DFT results

| Crystal | Space group | System | Functional | Result | lab value |
|---|---|---|---|---|---|
| HfMoSi | Pnma | - | PBE | density of states within about 0.4 eV of the Fermi level 0.434 states/eV per atom | - |
| B4NP3 | #160 | - | PET-MAD-S 1.6 (machine-learned potential) | volume 10 Å³ per atom | - |
| BaFe2S4 | P6322 | +2% uniaxial strain along [11-20] | PBEsol | lattice constant c 10.93 Å; density 3.613 g/cm³; mean distance to the nearest neighbour 2.323 Å; shortest distance from Ba to its first shell of neighbours 3.311 Å; longest distance from Ba to its first shell of neighbours 3.521 Å; mean transverse strain -0.562 % | - |
| tungsten sulfoselenide | #187 | - | HSE06@PBE | calculated smallest direct gap 2.009 eV | WSeS (alloy, P63/mmc): optical gap = 1.77 eV (1 layer, micro-photoluminescence peak) |
| NaAgPdH4 | #119 | - | SevenNet-l3i5 (machine-learned potential) | volume 12 Å³ per atom | - |
| ordered PbHf0.5Zr0.5O3 | #107 | - | PW91 | calculated smallest direct gap 2.631 eV | - |
| PtAu | P-6m2 | +1% uniaxial strain along [0001], other dimensions held | WC | density of states within about 0.2 eV of the Fermi level 0.512 states/eV per atom; mean Fermi velocity 7.294 10⁵ m/s | - |
| Fe4TiMnO8 | #44 | - | PBE+U | net moment 0.2 μB per atom | - |
| CsGaTe2 | #15 | -3% biaxial (010) strain at constant perpendicular cell length | PBEsol | mean distance to the nearest neighbour 2.870 Å; shortest distance from Ga to its first shell of neighbours 2.590 Å; longest distance from Ga to its first shell of neighbours 2.626 Å | - |
| TaNb2SbO10 | #99 | - | LAK | calculated band gap 1.6 eV | - |
| ordered Sn0.5Si0.5O2 | #4 | - | revPBE+D3(BJ) | calculated band gap 3.2 eV | - |
| barium tin oxide | #65 | with the lattice vectors of PbSnO3 | PBE0@PBE | calculated band gap 3.0 eV | BaSnO3 (phase not stated): band gap = 2.99 eV (single crystal, 297 K, indirect, undoped, extrapolated absorption edge, optical absorption) |